{"compound": "TiSn4S8Se2", "space_group": "P3m1", "method": "rev-vdW-DF2", "calculated band gap [eV]": 0.22}
{"compound": "In2Ga3N5", "space_group": "C2", "system": "[010] axis strained uniaxially by -3%", "experimental value": "In2Ga3N5 (alloy, P63mc): band gap = 2.05 eV (film, optical transmission)", "method": "HSE06@PBE", "calculated band gap [eV]": 1.70}
{"compound": "scheelite strontium tungstate", "space_group": "I4_1/a", "system": "biaxially strained by -4.5% in the (001) plane", "method": "WC", "calculated band gap [eV]": 4.43}
{"compound": "Al4Se3S", "space_group": "P3m1", "system": "biaxially strained by +3% in the (0001) plane, cell otherwise fixed", "method": "HSE06@PBE", "calculated band gap [eV]": 1.87}
{"compound": "Cs2PdI6", "space_group": "I4/mmm", "system": "biaxially strained by +0.5% in the (001) plane", "method": "r2SCAN", "calculated band gap [eV]": 0.40}
{"compound": "Ca2BiNbO6", "space_group": "I4/m", "method": "TPSS", "calculated band gap [eV]": 2.11}
{"compound": "germanium selenide", "system": "freestanding sheet, under an in-plane biaxial strain of +3%", "method": "HSE06@PBE", "calculated band gap [eV]": 1.80}
{"compound": "W2SSe3", "space_group": "P-3m1", "system": "at 1 GPa", "method": "PBE+D3(BJ)", "calculated band gap [eV]": 0.57}
{"compound": "chromium tantalate", "space_group": "I4_1md", "system": "biaxially strained by +2.4% in the (110) plane", "experimental value": "unstrained CrTaO4 (alloy, P42/mnm): band gap = 2.82 eV (UV-vis diffuse reflectance)", "method": "r2SCAN", "calculated band gap [eV]": 1.89}
{"compound": "W2S3Se", "space_group": "Cm", "system": "[010] axis strained uniaxially by -1.5%", "method": "GFN1-xTB (tight binding)", "calculated band gap [eV]": 1.63}
{"compound": "wurtzite SiGe", "experimental value": "Si0.5Ge0.5 (alloy, amorphous): optical gap = 1.43 eV (film, hydrogenated a-Si,Ge:H, about 50 at.% Ge, magnetron sputtered, Tauc plot)", "method": "HSE06", "calculated band gap [eV]": 1.02}
{"compound": "ScAuSi", "space_group": "P-6m2", "system": "-0.5% biaxial strain in the (0001) plane", "method": "WC", "calculated band gap [eV]": 0.00}